First-principles data

## ReWSe4 in P-6m2
PBE+D3(BJ) results
calculated band gap: 0.00 eV

## ordered Hf0.2Zr0.8N in C2/m
r2SCAN results
calculated band gap: 0.00 eV

## cubic Laves phase ZrV2, -1.2% equibiaxial strain in (001)
LAK results
calculated band gap: 0.00 eV
measured: unstrained ZrV2 (Fd-3m): band gap = 0 eV (a metal, no gap)

## tantalum pentoxide (Ta2O5) in Pmm2
revPBE results
calculated band gap: 2.03 eV
measured: Ta2O5 (Amm2): band gap = 4.0 eV (powder, diffuse reflectance)

## GeSSe, nanosheet
HSE06 results
calculated band gap: 0.80 eV

## SiNb3C2N2 in P-6m2
LDA results
calculated band gap: 0.00 eV

## wurtzite CuCl in P63mc, +3% biaxial strain in the (0001) plane, other dimensions held
PBEsol results
calculated band gap: 0.47 eV
measured: unstrained CuCl (F-43m): band gap = 3.4 eV (0 K)

## Ge2SiN4 in Cc, -1% uniaxial strain along [010]
LDA results
calculated band gap: 2.80 eV

## bismuth scandate (BiScO3) in I4/mcm
LDA results
calculated band gap: 0.96 eV

## AlMoN2 in P-3m1, P = 3 GPa
PBE results
calculated band gap: 0.00 eV

## Sr4Cl5F3 in P-43m, lattice parameters set to Ca4Cl5F3 values
r2SCAN results
calculated band gap: 6.22 eV

## B2 cobalt aluminide in Pm-3m, lattice parameters set to CoFe values
LAK results
calculated band gap: 0.00 eV
measured: unstrained CoAl (Pm-3m): band gap = 0 eV (metallic, no gap)

## SnWO5 in Cm
WC results
calculated band gap: 1.99 eV

## YCo4B in P6/mmm
optB88-vdW results
calculated band gap: 0.00 eV

## Pb2SiN4 in Imma
PBEsol results
calculated band gap: 0.00 eV

## β-silicon nitride, starting from the P63 structure
HSE06 results
calculated band gap: 5.70 eV
measured: Si3N4 (amorphous): band gap = 5.0 eV (stoichiometric)